DFT results

Calculations on C substituting for N in r-BN (R3m) (1 in 32) with r²SCAN+rVV10 yield a substitution energy of 4.40 eV.
With MACE-MPA-0 (machine-learned potential), we obtain for the tin platinum telluride SnPt₃Te₈ (P3̄m1) a volume of 27.0 Å³/atom.
With PBEsol, we obtain for a Ga_Sn center in tin zinc chromium selenide SnZnCrSe₄ (Imma) (1/4 substitution) a density of states within about 0.4 eV of the Fermi level of 0.257 states/eV per atom, a spin polarisation near the Fermi level of 9.44 %, a net spin moment of the cell of 10.28 μB and a largest spin moment on one atom of 2.659 μB.
With r²SCAN, we obtain for LuB₂C₂ (P4/mbm) a lattice constant a of 5.307 Å and a lattice constant c of 3.453 Å. Experimentally, it has a = 5.321, c = 3.447 Å (diffraction).
Calculations on Hf₂VS₃Se₃ (P1) with rVV10 yield a lattice constant a of 3.621 Å, a lattice constant b of 5.947 Å and a lattice constant c of 9.609 Å.
Calculations on a 2D slab of Hf₃SSe₂Te₃ (R3) (1L) with r²SCAN+D3(BJ) yield an energy of formation of -1.23 eV/atom.
Calculations on the (110) surface plane of Ca-Mg-La compound Ca₃Mg₄La (P4/mmm) (13.8-Å-thick slab) with r²SCAN yield a work function of 3.12 eV.
With LDA, we obtain for an Oᵢ× center in barium platinum tin germanide BaPtSnGe₂ (I4mm) (25 atoms per supercell) a density of states within about 0.4 eV of the Fermi level of 0.359 states/eV per atom.